ZrPt2Si2 in P4/nmm | r²SCAN | calculated band gap 0.0 eV
Ca2Ga2O5 in Ima2, P substituting for Ga (6-fold site), 1 in 8 | r²SCAN | calculated widest gap near the Fermi level 2.016 eV | calculated gap between filled and empty levels 2.016 eV
CoVAs, (110)-oriented slab, around 8 Å in thickness, indices relative to the ordered structure's axes | PBEsol+DMFT | largest lasting moment of a d shell in the paramagnet 0.841 μB | largest instantaneous moment of a d shell 2.117 μB
GaAlP2 in C2/m, (100) surface, 19.3 Å film | HSE06 | mean distance to the nearest neighbour 2.316 Å | distance between the film's outermost nuclei 18.15 Å | shortest distance between two atoms 2.199 Å
Al5Ni2Co2Ru in Amm2, (010) slab, slab thickness = 6.0 Å | HSE06 (remark: doubtful: it includes the strain energy of another functional's geometry) | surface energy 2.0 J/m2
Ga3Fe2 in P-3m1, (0001) slab, slab thickness = 19.5 Å | HSEsol | work function 4.8 eV
Sb3AsTe3 in C2/m, neutral Sb vacancy (site 2 of 3), relative to the pure elements, supercell of 42 atoms | r²SCAN (remark: doubtful: it includes the strain energy of another functional's geometry) | defect formation energy 0.5 eV
Zr2Ta2Se7S in Pm, close pair | vdW-DF3-opt1 (remark: doubtful: it includes the strain energy of another functional's geometry) | interaction energy of the pair (negative for attraction) 0.013 eV
K2PuCl6 in C2/m, (110) surface, 11.7 Å film | HSE06 | calculated band gap 3.3 eV
2H-WS2 in P63/mmc | r2SCAN+D3(BJ) | hole mass (harmonic mean over directions) 0.641 m_e; vs expt.: WS2 (single layer, P63/mmc): hole mass 0.4 m_e (monolayer, film, 110 K, ARPES)
brownmillerite Al2Ca2O5, Hg on the Al site (4-fold site), site fraction 1/8 | r²SCAN (remark: doubtful: the moment doesn't fit the electron count, so bands are partly filled on this k-mesh) | net spin moment of the cell 0.778 μB | largest spin moment on one atom 0.128 μB
Cu2GeS3 in Imm2 | HSE06 | density of states within about 0.4 eV of the Fermi level 0.012 states/eV per atom
VTiTa3C5 in I4mm, (110) slab, slab thickness = 4.4 Å | PBEsol | density of states within about 0.2 eV of the Fermi level 0.439 states/eV per atom
MoNbN2 in P6_3/mmc | PET-MAD-S 1.6 (machine-learned potential) | lowest optical phonon at the zone centre (negative if imaginary) 128.5 cm⁻¹
BiIn3Te4 in I4/mmm, neutral Bi vacancy, relative to the pure elements, supercell of 32 atoms | LDA (remark: doubtful: it includes the strain energy of another functional's geometry) | defect formation energy 0.4 eV
Cd2SrK2O4 in C2/m, (010) slab, slab thickness = 7.4 Å | r²SCAN | calculated band gap 1.9 eV
Nb3B2 in P4/mbm | PBEsol | density of states within about 0.4 eV of the Fermi level 0.310 states/eV per atom
Pd | r²SCAN | lattice constant a 3.909 Å; vs expt.: a = 3.891 Å (fcc, powder, 298 K, X-ray diffraction)
Cu5Si in Cm, Al on the Si site, site fraction 1/6 | HSE06 | density of states within about 0.4 eV of the Fermi level 0.222 states/eV per atom
PtSi2 in Pnnm, (100) slab, slab thickness = 11.3 Å | TM | work function 4.8 eV
Zn3Hg3CdTe7 in R3m, neutral antisite Zn on the Hg sublattice (site 2 of 3), relative to the pure elements, supercell of 42 atoms | r2SCAN+SOC (remark: doubtful: it includes the strain energy of another functional's geometry) | defect formation energy -0.7 eV
Mn6MoTi5 in Immm, (001) slab, slab thickness = 12.5 Å | PBEsol+DMFT | largest lasting moment of a d shell in the paramagnet 1.162 μB | largest instantaneous moment of a d shell 2.328 μB | mass enhancement of the quasiparticles 1.682
Cr2GdSi2 in I4/mmm, (100) slab, slab thickness = 3.8 Å | PBEsol (remark: doubtful) | spin polarisation near the Fermi level 2.02 %
In2Ti6N in P-3m1, neutral In vacancy, relative to the pure elements, supercell of 27 atoms | PBEsol | defect formation energy 3.9 eV